Calculated properties

hexagonal BaNi2Pt3 (space group P6/mmm) | MACE-MPA-0 (machine-learned potential) | lowest q = 0 optical phonon frequency ν_opt (minus sign if imaginary): 77.88 cm^-1
orthorhombic tridymite (silica) (space group C222_1), ε_[001] = -3%, uniaxial | HSE06 | lattice parameter a: 4.969 Å | unit-cell parameter b: 8.929 Å | c lattice constant: 8.097 Å | theoretical density: 2.222 g/cm3 | average distance from each atom to its closest neighbor: 1.604 Å | minimum first-shell coordination distance d_min of O: 1.597 Å [expt.: SiO2 (C2221): a = 5.034, b = 8.755, c = 8.212 Å (diffraction, on the paper's own axes); unstrained SiO2 (α-tridymite, C2221): density = 2.26 g/cm³]
Ag2PbBr4 (space group C2/m), +1.5% biaxial strain in the (010) plane | HSE06 | mean atomic volume: 35 Å^3/atom
Li2SiTe3 (space group Cc) | r²SCAN | mean radius of the first coordination shell around the tellurium site: 2.532 Å
orthorhombic IrNiRhTa (space group Pmmm) | r2SCAN+rVV10 | mean atomic volume: 14 Å^3/atom
trigonal ordered Ba0.5Ca0.5CuGa (space group P-3m1) | vdW-DF3-opt1 | mean atomic volume: 22 Å^3/atom
triclinic AlCCl4CuO (space group P-1) | HSE06+D3(BJ) (remark: doubtful: the cell may not be fully relaxed) | calculated energy gap: 5.5 eV
tetragonal AgCu2O4Sb (space group I-42m) | SevenNet-l3i5 (machine-learned potential) (remark: doubtful: it relaxed to a cell whose proportions differ from the given one's by over 8%) | mean atomic volume: 14 Å^3/atom
Ni2CuGa (space group I4/mmm) | PET-OMat-S (machine-learned potential) | bulk modulus B: 167 GPa
trigonal CN3NbW3 (space group P3m1) | PET-OMat-S (machine-learned potential) | lowest q = 0 optical phonon frequency ν_opt (minus sign if imaginary): 70.48 cm^-1
orthorhombic AlAsGa2Sb2 (space group Imm2) | HSE06 (remark: doubtful) | effective mass of electrons: 0.07 m₀
tetragonal IrTaTi2 (space group P4_2/mmc) | PET-MAD-S 1.6 (machine-learned potential) | lowest q = 0 optical phonon frequency ν_opt (minus sign if imaginary): 104.0 cm^-1
rhombohedral Bi2PdPt2 (space group R-3m) | LDA | DOS near E_F (about ±0.2 eV): 0.426 states/eV per atom
orthorhombic HfNiPtZn (space group Imm2) | r²SCAN | theoretical density: 13.72 g/cm3 | average distance from each atom to its closest neighbor: 2.691 Å | mean nearest-neighbour (NN) distance of hafnium for a coordination number of 8: 2.694 Å
tetragonal Ag5Co (space group P4/mmm) | PET-OMat-S (machine-learned potential) | mean atomic volume: 17 Å^3/atom
orthorhombic ordered Hf0.25Zr0.75C (space group Cmmm) | LDA | mean atomic volume: 12 Å^3/atom
tetragonal bismuth antimonate (space group I4_1/a) | r2SCAN+rVV10 | calculated energy gap: 2.9 eV
tetragonal N3V4 (space group I4/mmm), in the unit cell of Nb4N3 | r²SCAN | DOS near E_F (about ±0.2 eV): 0.945 states/eV per atom
MnRe2FeB4 (space group Pm) | r²SCAN | theoretical density: 11.83 g/cm3 | average distance from each atom to its closest neighbor: 2.028 Å | lattice parameter a: 4.278 Å | unit-cell parameter b: 3.021 Å | c lattice constant: 5.715 Å | lattice parameter β (conventional cell): 90.03 degrees
AlTaO4 (space group Cmmm) | HSE06 (remark: without LO-TO splitting) | top zone-centre optical mode: 868 cm^-1
tetragonal Ca2Mg3Y (space group P4/mmm) | HISS | calculated energy gap: 0.0 eV
orthorhombic Cr3SiW2 (space group Amm2) | MACE-MPA-0 (machine-learned potential) (remark: without LO-TO splitting) | top zone-centre optical mode: 306 cm^-1
rhombohedral CdIn2O6Si (space group R3) | rMS-RPBEl | effective mass of electrons: 0.20 m₀
hexagonal N5Ta3Ti2 (space group P-6m2) | OFR2 (remark: doubtful: it includes the strain energy of another functional's geometry) | enthalpy of formation: -1.5 eV atom⁻¹